Calculated properties

Calculations on KCuTe3 (C2/c) (no spin) with hybrid DFT (HSE06) yield a volume of 35 Å^3/atom.
With DFT (r2SCAN), we obtain for Bi16Nb15O64Ta (P1, no. 1) a volume of 14 Å^3/atom.
With DFT (r2SCAN), we obtain for cubic Laves phase LaPt2 a volume of 20 Å^3/atom. When LaPt2 (Fd-3m) is measured, the volume is 19.58 Å³/atom (diffraction).
Calculations on O32PbSi8Zn15 (P1, no. 1) with r²SCANh yield a volume of 13 Å^3/atom.
With DFT (r2SCAN), we obtain for GaMo4S4Se4 (F-43m, no. 216) a volume of 20 Å^3/atom.
Calculations on HgIn8P8S8Zn7 (P1, no. 1) with hybrid DFT (HSE06) yield a volume of 23 Å^3/atom.
Calculations on LiNbO3-type MgTiO3 (R3c) with r²SCAN+U yield a volume of 10 Å^3/atom. When MgTiO3 (R-3) is measured, the volume is 10.26 Å³/atom (diffraction).
Calculations on hexagonal delafossite CuO2Sc with r²SCAN+U+rVV10 yield a volume of 13 Å^3/atom. Measurements on CuO2Sc (P63/mmc) find a volume of 12.77 Å³/atom (100 K, diffraction).
With DFT (r2SCAN), we obtain for La2O7Pt2 (Fd-3m, no. 227) a volume of 13 Å^3/atom.
With DFT (r2SCAN), we obtain for Ga2Sc3Tc (Cmmm, no. 65) a volume of 18 Å^3/atom.
With DFT (r2SCAN), we obtain for K3LaO8P2 (P2_1/m, no. 11) a volume of 15 Å^3/atom.
Calculations on HfNiRh2 (P4/mmm, no. 123) with DFT (r2SCAN) yield a volume of 14 Å^3/atom.